Gd2H4S (R-3m) / r2SCAN / bulk modulus B$_0$: 88 GPa
C20H14N2O8 (P-1) / r2SCAN+rVV10 / mean Bader effective charge Q$_B$ of C: 0.44 e / mean Bader effective charge Q$_B$ of H: 0.28 e / mean Bader effective charge Q$_B$ of O: -1.25 e / mean Bader effective charge Q$_B$ of N: -1.38 e
Cs$_2$Sc$_2$NpS$_6$ (C2/m) / r2SCAN+rVV10 / b-axis hole effective mass: 3.7 m₀ / hole mass along the a-axis: 7.7 m₀
ScMg$_3$Zr$_3$ (P6$_3$/m) / r2SCAN / width of the energy range where the principal components of Re ε differ in sign: 0.00 eV / average interband ε₂ between 800 and 2500 nm: 41
KCaNpCl$_6$ (P-31c) / r2SCAN+rVV10 shifted to the HSE06 gap / refractive index for 589 nm light polarised normal to the c axis: 1.66 / n$_c$(589 nm): 1.63
Sc$_2$Mg$_3$Zr$_2$ (Cmmm) / r2SCAN / V/N: 23.5 Å^3/atom
Ti3V5O16 (Cm) / r2SCAN+U / Curie temp.: 58 K / magnetic transition temperature from mean-field theory (MFT): 100 K / Curie-Weiss temperature θ$_{CW}$: 96 K / magnon bandwidth: 102 meV / D$_{sw}$: 84 meV Å² / magnetic exchange stiffness (A$_{ex}$): 0.64 pJ/m
lithium cuprate (C2/m) / r2SCAN / net magnetization: 0.00 μ_B/atom [experiment: Li2CuO2 (Immm): saturation moment per atom 0.198 μB (single crystal, in a saturating field, 1.45 K, pulsed-field magnetization to 60 T)]
K$_4$SnTe$_2$Se$_2$ (Pnma) / r2SCAN+rVV10 / centroid of the occupied Te 5s PDOS (E$_{VBM}$ = 0): -9.75 eV / Te 5p orbital occupancy per atom: 4.9 / centroid of the occupied Te 5p PDOS (E$_{VBM}$ = 0): -0.93 eV / Se 4p orbital occupancy per atom: 4.9 / centroid of the occupied Se 4p PDOS (E$_{VBM}$ = 0): -1.19 eV
Co2Pd2Pt5 (P-1) / r2SCAN / electronic DOS at the Fermi energy: 0.83 per eV per atom
Sc$_2$ZrPd$_5$ (Pbam) / r2SCAN / distance between the nearest scandium and palladium atoms: 2.66 Å / distance between the nearest zirconium and palladium atoms: 2.73 Å / closest Pd–Pd contact distance: 2.78 Å
C$_{15}$H$_{15}$Br$_2$NO$_4$ (P-1) / HSE06 / calculated smallest direct gap: 4.03 eV / calculated fundamental gap including spin–orbit effects: 4.02 eV
Fe3SnV2(PO4)6 (P1) / r2SCAN+U / V/N: 12.2 Å^3/atom
La$_2$PdZn$_7$ (P-4m2) / r2SCAN / bulk modulus B$_0$: 80 GPa
Sr4FeIrO8 (Cmmm) / r2SCAN+U / iron electric field gradient (V$_{zz}$): -5.02 ×10²¹ V/m² / Fe quadrupolar asymmetry parameter η$_Q$: 0.00
Ti$_2$Zn$_5$Si (Pbam) / r2SCAN / spectral reflectance R(λ) at 450 nm: 47 % / spectral reflectance R(λ) at 550 nm: 50 % / spectral reflectance R(λ) at 633 nm: 50 % / spectral reflectance R(λ) at 650 nm: 50 %
BaAu$_2$BiSb (P2$_1$/m) / r2SCAN+rVV10 / single-crystal elastic constant C46: 0.6 GPa
CsUO$_3$F (P2$_1$/m) / r2SCAN / V/N: 19.1 Å^3/atom
Ta$_4$W$_3$Rh (Pmmm) / r2SCAN / V/N: 16.6 Å^3/atom
La$_2$Ir$_4$AuSn$_3$ (P-4m2) / r2SCAN / single-crystal elastic constant C11: 175 GPa / single-crystal elastic constant C12: 105 GPa / single-crystal elastic constant C13: 125 GPa / single-crystal elastic constant C33: 194 GPa / single-crystal elastic constant C44: 33.0 GPa / single-crystal elastic constant C66: 40.1 GPa
BaCuZnGe$_2$ (I-4m2) / r2SCAN / germanium electric field gradient (V$_{zz}$): 7.67 ×10²¹ V/m² / Ge quadrupolar asymmetry parameter η$_Q$: 0.25 / magnitude of C$_Q$(Ge): 36.4 MHz / Ge NQR frequency ν$_{NQR}$ (highest line): 6.03 MHz
Ir$_2$HfAl (I4/mmm) / r2SCAN / bulk modulus B$_0$: 237 GPa
TaCoGa (P-62m) / r2SCAN / net magnetization: 0.33 μ_B/atom
NaYSnCl$_6$ (P-31c) / HSE06 / calculated smallest direct gap: 4.40 eV / calculated fundamental gap including spin–orbit effects: 4.06 eV / calculated smallest direct gap including spin–orbit coupling (SOC): 4.17 eV